DFT results

Compound	Space group	Case	measured	Theory	Remark	Static dielectric constant
ZnSn3O4	I4mm	+1% uniaxial strain along [001]	-	PBE+D3(BJ)	-	16.2
Mg2TiSiO6	R3	at 6 GPa	-	GGA-PBE	-	13.6
HfSn3O8	Pmmm	+3% biaxial strain in the (010) plane	-	GGA-PBEsol	doubtful	17.6
ordered HfS1.75Se0.25	P3m1	-2.25% biaxial strain in the (0001) plane, other dimensions held	-	PBE+D3(BJ)	doubtful	34.0
Zn2SSe	Pmn21	-	-	GGA-PBEsol	-	9.5
MgZn3O4	P3m1	+1.2% biaxial strain in the (0001) plane	-	GGA-PBE	doubtful	9.4
fluorite TiO2	Fm-3m	at 6 GPa	TiO2 (rutile, P42/mnm) at ambient pressure: static permittivity = 100 (static)	r²SCAN	-	287.8
CaSO4	F-43m	-	CaSO4 (anhydrite, Cmcm): static permittivity = 6.6	r²SCAN	-	3.2
LiGaO2	P3m1	-	LiGaO2 (Pna21): static permittivity = 8.5 (for longitudinal-wave transducer element)	GGA-PBE	doubtful	10.0
ordered Sn0.25Ge0.75O2	P2	+2% uniaxial strain along [001], other dimensions held	-	GGA-PBEsol	-	15.4
chalcopyrite AgAlTe2	-	-	-	LDA	doubtful	10.9
CuZn2GaS4	I-42m	-1% uniaxial strain along [001]	-	r²SCAN	-	9.0
wurtzite MgTe	P63mc	at 6 GPa	MgTe (β, wurtzite, P63mc) at ambient pressure: static permittivity = 6.1	GGA-PBE	-	7.3
ScInGaN3	P-3m1	-	-	GGA-PBE	doubtful	55.1
Sc2GaN3	P-3m1	+0.5% biaxial strain in the (0001) plane	-	GGA-PBEsol	-	47.3
rock-salt BaS	Fm-3m	-	static permittivity = 11.3	LDA	-	14.4
cubic GaN	-	+2.4% biaxial strain in the (001) plane, other dimensions held	unstrained GaN (zincblende, F-43m): static permittivity = 9.3	PBE+D3(BJ)-ATM	doubtful	11.6
perovskite KMgF3	Pm-3m	+3% uniaxial strain along [110]	unstrained KMgF3 (Pm-3m): static permittivity = 5.39 (single crystal, infrared reflectivity at room temperature)	GGA-PBEsol	-	7.1
RbLuAsI	R3m	at 2 GPa	-	GGA-PBEsol	-	11.0
CuAlTi2O6	R3	+1.2% biaxial strain in the (0001) plane	-	GGA-PBEsol	doubtful	29.7
ordered Ge0.5Si0.5O2	P-421m	on the lattice of SnSiO4	-	GGA-PBE	doubtful	69.6
Ga3AlN4	P-43m	+1% uniaxial strain along [111], other dimensions held	-	GGA-PBEsol	-	10.0
HfPtSi	F-43m	-	-	GGA-PBE	-	19.4
HYO2	Pmn21	-	-	r²SCAN	-	11.7